Formula, Space group, Method, Incompressibility [GPa], experimental value
K2(NO2)(NO3), P21/m, r2SCAN meta-GGA, 18, -
ZnHfN2, R32, r2SCAN meta-GGA, 124, -
C11b NbSi₂, "I4/mmm, tetragonal", r2SCAN meta-GGA, 180, "NbSi2 (P6222): bulk modulus 191.5 GPa (single crystal, resonant ultrasound spectroscopy)"
P3N3F6, Pnma, r2SCAN+rVV10, 14, -
BaGaSbO, "P6₃mc, hexagonal", r2SCAN+rVV10, 52, -
BiRh₂Te₃, "Pc, monoclinic", DFT (PBEsol), 111, -
K₂Hf₄Sb₄ON, "P4/mmm, tetragonal", r2SCAN meta-GGA, 41, -
AcRh, "P6₃/mmc, hexagonal", DFT (PBEsol), 83, -